Compound & Symmetry & System & Method & Remark & Theoretical optical gap E$_{opt}$ [eV] & experimental value \\
\hline
cesium yttrium mercury selenide (CsYHgSe$_{3}$) & Cmcm, no. 63 & structure relaxed with r2SCAN+rVV10 & r²SCAN+rVV10 with independent particles and HSE06's gap, where absorption reaches 1 per μm & - & 2.46 & optical gap 2.54 eV (orthorhombic, single crystal, (001) face) \\
scheelite-type CaWO$_{4}$ & - & r²SCAN-relaxed geometry & G0W0 and the Bethe-Salpeter equation, for the lowest exciton, which may be dark or indirect & - & 5.06 & - \\
γ-Si$_{3}$N$_{4}$ & Fd-3m, no. 227 & r²SCAN-relaxed geometry & r²SCAN with independent particles and HSE06's gap, where absorption reaches 1 per μm & - & 5.89 & band gap 4.8 eV (cubic spinel, powder, soft X-ray absorption and emission spectroscopy) \\
Na3VB6O13 & P212121 & on the r2SCAN structure & r²SCAN with independent particles and HSE06's gap, where absorption reaches 1 per μm & - & 5.17 & - \\
magnesium oxide (MgO) & - & r²SCAN-relaxed geometry & G0W0 and the Bethe-Salpeter equation, for the lowest exciton, which may be dark or indirect & - & 7.66 & band gap 7.6 eV \\
paraelectric SbSI & Pnma & on the r2SCAN+rVV10 structure & G0W0 and the Wannier-Mott model, for the lowest exciton, which may be dark or indirect & estimated for the indirect exciton, with the direct one at 2.51 eV, and with the binding by the Wannier–Mott model & 2.42 & optical gap 1.95 eV (paraelectric, 300 K, optical absorption edge) \\
InSb$_{2}$Se$_{4}$Br & C2/m, no. 12 & structure relaxed with r2SCAN+rVV10 & r²SCAN+rVV10 with independent particles and HSE06's gap, where absorption reaches 1 per μm & by direct transitions alone, 0.11 eV above the indirect gap & 1.71 & band gap 1.35 eV (UV-vis diffuse reflectance) \\
CsSmGeSe$_{4}$ & P2$_{1}$2$_{1}$2$_{1}$, no. 19 & structure relaxed with r2SCAN+rVV10 & r²SCAN+rVV10 with independent particles and HSE06's gap, where absorption reaches 1 per μm & by direct transitions alone, 0.18 eV above the indirect gap; 4f levels left out & 2.75 & band gap 2.2 eV \\
perovskite LaRhO$_{3}$ & - & r²SCAN-relaxed geometry & r²SCAN with independent particles and HSE06's gap, where absorption reaches 1 per μm & - & 2.34 & band gap 1.35 eV \\
aluminum antimonide (AlSb) & - & structure relaxed with r2SCAN+rVV10 & r²SCAN+rVV10 with independent particles and HSE06's gap, where absorption reaches 1 per μm & by direct transitions alone, 0.61 eV above the indirect gap & 2.37 & band gap 1.65 eV (300 K) \\
Nd$_{4}$InSbS$_{9}$ & P4$_{3}$2$_{1}$2, no. 96 & r²SCAN-relaxed geometry & G0W0 and the Wannier-Mott model, for the lowest exciton, which may be dark or indirect & with the binding by the Wannier–Mott model; 4f levels left out & 3.30 & Nd4InSbS9 (tetragonal): band gap 2.12 eV \\
B1 CrN & - & r²SCAN-relaxed geometry & r²SCAN with independent particles and HSE06's gap, where absorption reaches 1 per μm & by direct transitions alone, 0.44 eV above the indirect gap & 1.91 & - \\
spinel CdIn$_{2}$O$_{4}$ & Fd-3m, no. 227 & r²SCAN-relaxed geometry & r²SCAN with independent particles and HSE06's gap, where absorption reaches 1 per μm & by direct transitions alone, 0.41 eV above the indirect gap & 2.93 & - \\
barium mercury sulfide (Ba$_{2}$HgS$_{5}$) & Pnma, no. 62 & structure relaxed with r2SCAN+rVV10 & r²SCAN+rVV10 with independent particles and HSE06's gap, where absorption reaches 1 per μm & - & 2.83 & - \\
CeWO4Cl & Pc & on the r2SCAN+U structure & r²SCAN+U with independent particles and HSE06's gap, where absorption reaches 1 per μm & - & 3.14 & - \\
BiTeI & P3m1 & on the r2SCAN+rVV10 structure & r²SCAN+rVV10 with independent particles and HSE06's gap, where absorption reaches 1 per μm & - & 1.77 & band gap 0.36 eV (trigonal polar layered, optical spectroscopy) \\